Calculated properties

r2SCAN gives LuNi4Al8 in I4/mmm a volume of 13.9 Å³/atom. r2SCAN gives LiBiO2 in Ibam a volume of 15.8 Å³/atom. Experimentally, it has a volume of 14.51 Å³/atom (diffraction). HSEsol predicts that NaInSe2 in I4/mcm has a volume of 24.6 Å³/atom. In the lab, NaInSe2 (R-3m) shows a volume of 23.79 Å³/atom (diffraction). PBE gives Ba3Hf3O6(BO3)2 in P-62m a volume of 14.6 Å³/atom.